Computed values

According to MACE-MPA-0 (machine-learned potential), TiSi2O6 (space group C2) (biaxially strained by -1% in the (100) plane) has an average volume per atom of 15.0 Å³/atom.
According to PET-OMAD-S (machine-learned potential), In2Ag3Au (space group P-6m2) (at p = 2 GPa) has an average volume per atom of 18.2 Å³/atom.
At the PET-OMat-S (machine-learned potential) level, Sn3CGe2 (space group I-4m2) shows an average volume per atom of 25.0 Å³/atom.
At the DFT (PBE) level, Ti3HfN4 (space group C2/m) (biaxially strained by +2.4% in the (100) plane) shows an average volume per atom of 10.5 Å³/atom.
According to DFT-LDA, WRu (space group P4/mmm) has an average volume per atom of 14.2 Å³/atom.
At the DFT (PBEsol) level, SnSi5C6 (space group Cm) (biaxially strained by -1.2% in the (001) plane) shows an average volume per atom of 11.0 Å³/atom.
According to PET-OMat-S (machine-learned potential), NbTaS5 (space group Imma) (at p = 1.5 GPa) has an average volume per atom of 24.5 Å³/atom.
According to PET-OMAD-S (machine-learned potential), SbAl2NP2 (space group I-4m2) has an average volume per atom of 18.1 Å³/atom.
At the MACE-MPA-0 (machine-learned potential) level, InGa2BSb4 (space group P3m1) shows an average volume per atom of 28.3 Å³/atom.
According to DFT (PBEsol), LuRbTe2 (space group I4/mcm) has an average volume per atom of 36.9 Å³/atom.
According to DFT (PBEsol), InBSF4 (space group F-43m) has an average volume per atom of 12.4 Å³/atom.
At the DFT (PBE) level, MnFe7 (space group Cmmm) shows an average volume per atom of 11.3 Å³/atom.
At the GFN1-xTB (tight binding) level, SiGe (space group R-3m) (uniaxial strain ε = -2% along [11-20]) shows an average volume per atom of 23.0 Å³/atom.
According to DFT-LDA, In4C2Ge (space group R3m) has an average volume per atom of 19.6 Å³/atom.
At the LAK level, Ag2BaGeS4 (space group I-42m) shows an average volume per atom of 25.0 Å³/atom. In the lab, it shows a volume of 23.36 Å³/atom (diffraction).
At the DFT (PBEsol) level, Hf2GeSiO8 (space group P3m1) shows an average volume per atom of 23.4 Å³/atom.
According to GFN1-xTB (tight binding), VNbTi2N4 (space group C2/m) (biaxially strained by -0.8% in the (100) plane) has an average volume per atom of 8.1 Å³/atom.
According to PET-OMat-S (machine-learned potential), AlCu2Ni (space group Cmmm) (biaxially strained by +3% in the (010) plane) has an average volume per atom of 12.1 Å³/atom.
According to DFT (PBEsol), SiO2 (space group Cmcm) has an average volume per atom of 17.8 Å³/atom. Experiment gives SiO2 (P3121) a volume of 12.58 Å³/atom (diffraction).
At the rigid-ion Morse (force field) level, Sn2GeSiO8 (space group Pm) shows an average volume per atom of 10.4 Å³/atom.
According to DFT (PBEsol), TiNb2O6 (space group P-3m1) has an average volume per atom of 9.8 Å³/atom.
At the DFT (PBEsol) level, Al2YLaO6 (space group P4/mmm) (at p = 4.5 GPa) shows an average volume per atom of 10.1 Å³/atom.
According to GFN1-xTB (tight binding), In4As3N (space group P-43m) has an average volume per atom of 24.6 Å³/atom.
According to DFT-LDA, CuGeO2 (space group P4/nmm) has an average volume per atom of 12.1 Å³/atom.